DFT results

crystal; symmetry; theory; result; measured
tetragonal TiB2; I41/amd; r²SCAN; "mass density 4.55 g/cm3; signed distance to the hull of all other phases (positive above) 22 meV per atom; cohesion energy 6.78 eV per atom; DOS(E_F) 0.05 per eV per atom"; TiB2 (P6/mmm): density = 4.5 g/cm³ (whisker), cohesive energy = 445 kcal/mol (derived from formation enthalpy at 298 K)
monoclinic Ga2B3P5O20; C2; G0W0@r²SCAN, before the exciton; calculated fundamental gap from G0W0 without electron–hole interaction 9.49 eV; -
rhombohedral graphite (C); R-3m; r²SCAN+D3; "mass density 2.26 g/cm3; signed distance to the hull of all other phases (positive above) 0 meV per atom; DOS(E_F) 0.00 per eV per atom"; C (pyrolytic graphite, P63/mmc): density = 2.3 g/cm³
Pt2Si; P-62m; r²SCAN; cell volume per atom 14.6 Å3/atom; Pt2Si (I4/mmm): volume = 15.49 Å³/atom (diffraction)
Lu2MgS4; Fd-3m; r²SCAN; bulk modulus B_0 70 GPa; -
rhombohedral LuVO3; R-3; r²SCAN; magnetization M 0.40 μB/atom; -
tetragonal Cs3PdH3; P4/mmm; HSE06; calculated minimum direct band gap 1.99 eV; -
Tl2SnCl6; Fm-3m; GGA-PBE; calculated band gap 2.45 eV; -
orthorhombic LiVWO6; Ama2; GGA-PBE; E_form -2.23 eV per atom; -
trigonal Na2AgBr3; P-3m1; DD-RSH-CAM with spin-orbit coupling; calculated smallest vertical gap relative to the band gap E_g, both from DD-RSH-CAM 0.00 eV; -
orthorhombic Be2MnO3; Aea2; r²SCAN+U; "mass density 3.85 g/cm3; signed distance to the hull of all other phases (positive above) 92 meV per atom"; -
tetragonal Li2PdF5; I4/m; r²SCAN; "largest atomic magnetic moment 0.43 μB; magnetization 0.00 T; energy change from FM to the most stable non-FM ordering -61 meV per magnetic atom"; -